Computed values

TiNbCu4 (space group #71) | PET-OMat-S (machine-learned potential) | cell volume per atom: 13.6 Å³ per atom
CuAgGa2Se2Te2 (space group #1) | PBEsol (remark: without LO-TO splitting) | highest optical phonon frequency at Γ: 232 cm-1
Pd5ZnAs (space group #123) | vdW-DF3-opt1 | cell volume per atom: 15.3 Å³ per atom
WMo2Se2Te4 (space group #187) | rVV10 (remark: without LO-TO splitting) | highest optical phonon frequency at Γ: 277 cm-1
ZrTiN2 (space group #51) | SevenNet-0 (machine-learned potential) | formation energy from the elements: -1.63 eV/atom
CsNa2YCl6 (space group #146) | r2SCAN | cell volume per atom: 29.6 Å³ per atom
LaCu2BiO2Se2 (space group #99) | LDA | GH: 29.20 GPa | isotropic Young's modulus in the Voigt–Reuss–Hill (VRH) scheme: 79.04 GPa | C11: 171.6 GPa | C12: 59.77 GPa | C13: 65.31 GPa | C33: 105.6 GPa
Ag4CaP2 (space group R-3m) | r2SCAN | crystal density: 6.727 g/cc | average nearest-neighbor distance ⟨dNN⟩: 2.669 Å | lattice parameter a: 4.437 Å | c-axis lattice parameter: 23.17 Å | avg. NN distance at the P site (10 neighbors): 2.879 Å
In (space group Pm-3n) | mBEEF | DOS within ~0.2 eV of EF: 0.451 states/eV per atom
Sc2Te (space group #129) | r2SCAN (remark: doubtful: it relaxed to a cell whose proportions differ from the given one's by over 8%) | frequency of the lowest Γ-point optical mode (negative values denote imaginary frequencies): 56.07 cm-1
Cu2HgSiSeTe3 (space group Cm) | PBEsol | DOS within ~0.2 eV of EF: 0.033 states/eV per atom
ZnAl2O4 spinel (space group #227), under uniaxial strain of -0.75% in the [111] direction | r2SCAN (remark: without LO-TO splitting) | highest optical phonon frequency at Γ: 785 cm-1 [observed: unstrained ZnAl2O4 (Fd-3m): highest zone-centre phonon 758 cm⁻¹ (single crystal, Raman)]